Computed values

| Formula | Space group | System | Functional | Remark | Result | expt. |
|---|---|---|---|---|---|---|
| Pt7Cu | Fm-3m, #225 | pressure: 10 GPa | r2SCAN | - | mean atomic volume 14.4 Å3/atom | Pt7Cu (Fm-3m) at ambient pressure: volume = 14.77 Å³/atom (diffraction) |
| InGa3AsSb3 | Amm2 | - | AM05 | - | mean atomic volume 29.1 Å3/atom | - |
| Mn3FeGe2F12 | C2, #5 | - | r²SCAN+rVV10 | - | formation energy from the elements -2.50 eV/atom | - |
| Ba5As3 | P63/mcm | +4.5% biaxial strain in the (0001) plane | HSE06 | - | N(E) within ~0.4 eV of E_F 0.344 states/eV per atom | - |
| ZrTiSe2H2Br2 | R3m, #160 | - | PBEsol+DMFT | - | largest long-lived d-shell local moment in the paramagnetic state 0.038 μ_B; largest equal-time local magnetic moment of any d shell 1.510 μ_B | - |
| ZrTiSi | P-62m, #189 | - | optB86b-vdW+SOC | - | N(E) within ~0.2 eV of E_F 0.692 states/eV per atom | - |
| CrB | Cmcm | +3% shear strain between [001] and [010] | r2SCAN | - | N(E) within ~0.2 eV of E_F 0.604 states/eV per atom; mean Fermi speed 3.613 10⁵ m/s; strain energy E_s 5.569 meV atom⁻¹; shear stress τ 7.212 GPa | - |
| NiPtAl2 | P4/mmm | - | vdW-DF | - | formation energy from the elements -0.77 eV/atom | - |
| NaScTe2 | P6_3/mmc, #194 | - | PBEsol | - | B_0 35 GPa | - |
| C2H6Se6 | P2_1/c, #14 | pressure: 4 GPa | HSE06+D3(BJ) | - | calculated band gap E_g 0.00 eV | - |
| InGaBi2 | Pmm2, #25 | in the InGaSb2 lattice | HSE06 | - | N(E) within ~0.2 eV of E_F 0.306 states/eV per atom; mean Fermi speed 14.44 10⁵ m/s | - |
| Pb4SSe2Te | P4/mmm, #123 | - | PBEsol | - | mean atomic volume 29.1 Å3/atom | - |
| LaAlSiO | P63mc | at 7.5 GPa | mTASK | - | conduction-band effective mass 0.28 m₀ | - |
| BaZnPbGa2 | Imm2, #44 | - | PBEsol | - | B_0 48 GPa | - |
| AuAgF6 | P312, #149 | - | LDA | - | calculated direct gap E_g,dir 0.360 eV | - |
| B2 NiMn | - | -1% axial strain in the [001] direction | PBEsol+SOC | - | magnetic moment per atom 2.14 μ_B/atom | - |
| HgGa4As4S | R3m, #160 | - | HLE16 | - | calculated band gap E_g 0.65 eV | - |
| Hf3Te2Se | C2/m, #12 | - | r²SCAN+D3(BJ) | - | calculated band gap E_g 0.00 eV | - |
| C28H22O2S4 | P2_1/c, #14 | - | r²SCAN+D3(BJ) | - | mean atomic volume 10.6 Å3/atom | volume = 10.96 Å³/atom (173 K, diffraction) |
| Mg7S5Se2 | R-3m, #166 | - | PET-OMat-S (machine-learned potential) | without LO-TO splitting | highest-frequency Γ mode without LO–TO splitting 363 cm-1 | - |
| NbV7B8 | C2, #5 | biaxial ε_∥ = +3%, (001) plane | r2SCAN | - | maximum distance from Nb to its first-shell neighbors 2.464 Å; (001) out-of-plane strain -0.898 % | - |
| Mg2MnCdSeTe3 | Pm | - | r2SCAN | not the ground state | directional harmonic mean hole mass ⟨1/m_h*⟩⁻¹ 0.459 m₀; maximum local spin moment 4.416 μ_B | - |
| Fe2SiGe | P2_1, #4 | - | PBEsol | - | mean atomic volume 11.4 Å3/atom | - |
| PdNi6Ge4 | P3m1, #156 | - | PBEsol | - | N(E) within ~0.4 eV of E_F 0.564 states/eV per atom | - |